V<sub>3</sub>SnGe<sub>4</sub> (No. 215) by MACE-MPA-0 (machine-learned potential) → formation energy 0.68 eV per atom
vanadium pentasulfide (No. 10), pressurized to 3 GPa by PBEsol → density of electronic states g(E) within roughly 0.2 eV on either side of the Fermi level 0.641 states/eV per atom
B2 cesium bromide, pressurized to 1.5 GPa by r2SCAN+D3(BJ) → cell volume per atom 36.6 Å^3/atom
molybdenum disulfide, two-dimensional crystal by LDA → lowest ω<sub>opt</sub>(Γ) (< 0 if imaginary) 288.9 cm⁻¹
vacancy-ordered double perovskite potassium hexabromoplatinate(IV) (No. 225) by PBEsol → cell volume per atom 29.9 Å^3/atom; vs experimental value: volume = 30.80 Å³/atom (diffraction)
Zn<sub>3</sub>V (No. 221) by WC (remark: without LO-TO splitting) → ω<sub>max</sub>(Γ) 300 cm⁻¹
GaScN<sub>2</sub> (No. 164) by PET-OMAD-S (machine-learned potential) → cell volume per atom 10.3 Å^3/atom
Ga7AlN8 (Cm) by PBE → conduction-band effective mass 0.18 m0
Ba<sub>2</sub>AsVO<sub>6</sub> (No. 123), lattice fixed to that of Ba<sub>2</sub>SbVO<sub>6</sub> by PBE → density of electronic states g(E) within roughly 0.2 eV on either side of the Fermi level 0.154 states/eV per atom, electron spin polarization in an energy window around E<sub>F</sub> 6.73 %, maximum atom-resolved spin moment 0.094 μ_B
Sc<sub>2</sub>MgC<sub>2</sub> (No. 187), -0.5% (0001) biaxial strain by PBE → lowest ω<sub>opt</sub>(Γ) (< 0 if imaginary) 102.6 cm⁻¹
GeSb<sub>2</sub>Se<sub>4</sub> (No. 160) by rVV10 → incompressibility 39 GPa
MgNaHBr<sub>2</sub> (No. 47), pressurized to 0.5 GPa by PBEsol → cell volume per atom 20.5 Å^3/atom
Y2ZnSe4 (Fd-3m) by MACE-MPA-0 (machine-learned potential) → formation energy -1.52 eV per atom
SnTi<sub>2</sub>O<sub>6</sub> (No. 21) by PBEsol → formation energy -2.44 eV per atom
In2Ga4Se3S3, sheet, +3% uniaxial strain along a shortest lattice vector by HSE06@PBE → computed band-gap energy 2.53 eV
SnSi7 (R3) by LDA → formation energy 0.16 eV per atom
AlGa<sub>5</sub>N<sub>6</sub> (No. 8), -2.4% strain applied along the [010] axis by PBE → conduction-band effective mass 0.19 m0
Ti2CuAl2 (R3m) by PET-OMat-S (machine-learned potential) → incompressibility 99 GPa
lead selenide, two-dimensional crystal by r²SCAN → conduction band minimum below the vacuum level 2.92 eV
ZrHf<sub>2</sub>S<sub>6</sub> (No. 148), +0.75% (0001) biaxial strain by PBE0@PBE → computed band-gap energy 2.44 eV
PdTaNbS6, sheet, +6% uniaxial strain along a shortest lattice vector, other dimensions held by PBEsol → WF 5.96 eV
Ge<sub>4</sub>S<sub>2</sub>SeTe (No. 119) by r²SCAN → formation energy -0.06 eV per atom
NbTaLi<sub>2</sub>O<sub>6</sub> (No. 15) by LDA (remark: doubtful) → conduction-band effective mass 2.84 m0
AlGa<sub>2</sub>ScO<sub>6</sub> (No. 8) by PBE → cell volume per atom 10.7 Å^3/atom